DFT results

We ran r2SCAN+D4 on hexagonal GaP (remark: without LO-TO splitting) and found that its highest optical phonon frequency at Γ is 381 1/cm. In the lab, GaP (zinc blende, F-43m) shows a highest zone-centre phonon of 367.3 cm⁻¹ (300 K, Raman scattering).
We ran LDA on GeS2 (space group I-42d, #122) (using the SiS2 cell parameters) (remark: without LO-TO splitting) and found that its highest optical phonon frequency at Γ is 419 1/cm.